Simulation summary

Task: estimate the DFT-PBEsol result for Ti₂Ta₅ in R3̄m (uniaxially strained by +2% along [112̄0]).
Answer: volume 17.4 Å³/atom

Q: What does DFT (LDA) give for SrCu2O3 in Pmmn (+0.8% biaxial strain in the (010) plane)?
A: The volume is 12.8 Å³/atom.

Q: What does SevenNet-l3i5 (machine-learned potential) give for NaAgO₂ in Cmcm?
A: The volume is 15.9 Å³/atom.

Q: What does DFT-PBEsol give for ScWCo in Imma?
A: The volume is 15.5 Å³/atom.

Task: estimate the DFT-PBEsol result for Y₂Co₅P₂ in P4/mmm.
Answer: volume 13.5 Å³/atom

Q: What does WC give for wurtzite MgSe in P63mc (-1.5% uniaxial strain along [11-20])?
A: The volume is 26.6 Å³/atom.

Task: estimate the DFT-PBEsol result for Mo₃Al in Fm3̄m.
Answer: volume 15.1 Å³/atom

Experimentally, Fe (Im-3m) has a volume of 11.64 Å³/atom (10 K, diffraction).
Task: estimate the DFT-r2SCAN result for bcc iron in Im3̄m.
Answer: volume 11.7 Å³/atom

Task: estimate the DFT (LDA) result for C4H10F4SnS2 in P21/c.
Answer: volume 9.6 Å³/atom

Q: What does DFT-r2SCAN give for Ni₂AgAuSe₈ in C2/m?
A: The volume is 21.2 Å³/atom.

As measured, CuCN2 (Cmcm) has a volume of 10.86 Å³/atom (diffraction).
Q: What does TM give for copper(II) carbodiimide (CuCN₂) in R3̄m?
A: The volume is 10.0 Å³/atom.

Q: What does DFT-r2SCAN give for Ca4As2ClI in R3m (R3m order with 20% unlike pairs)?
A: The volume is 29.6 Å³/atom.

Q: What does DFT-r2SCAN give for V₂ZnO in Cmcm?
A: The volume is 11.1 Å³/atom.

Task: estimate the EAM (force field) result for Ti₂W₅ in C2/m (uniaxially strained by -1.6% along [010]).
Answer: volume 16.2 Å³/atom

Task: estimate the PBEsol+D3 result for LiIBr2 in R-3m.
Answer: volume 28.3 Å³/atom

Q: What does DFT-PBEsol give for TaNb2Mn3 in I4/mmm?
A: The volume is 13.8 Å³/atom.

Task: estimate the DFT-HSE06 result for TiV₄Mo in F4̄3m.
Answer: volume 14.1 Å³/atom

Q: What does DFT-PBEsol give for Rb₃SbF₆ in R3 (ε_biax = +1% in the (0001) plane)?
A: The volume is 20.9 Å³/atom.

Task: estimate the r2SCAN+D3(BJ) result for silver dithionate (AgSO₃) in C2/m.
Answer: volume 15.4 Å³/atom

Task: estimate the BEEF-vdW result for MgZrNi₄ in F4̄3m.
Answer: volume 13.7 Å³/atom

Task: estimate the HSE12 result for Au₂CuPbTe₄ in I4̄2m.
Answer: volume 30.9 Å³/atom

Task: estimate the DFT-HSE06 result for Mg₂ScSbN₄ in Pmn2₁.
Answer: volume 13.6 Å³/atom

Q: What does MACE-MPA-0 (machine-learned potential) give for Zr₃RuZn₂ in P4/mmm?
A: The volume is 18.0 Å³/atom.

Task: estimate the DFT-r2SCAN result for Pb₆S₅Se in C2/m (uniaxially strained by -1.6% along [100]).
Answer: volume 27.0 Å³/atom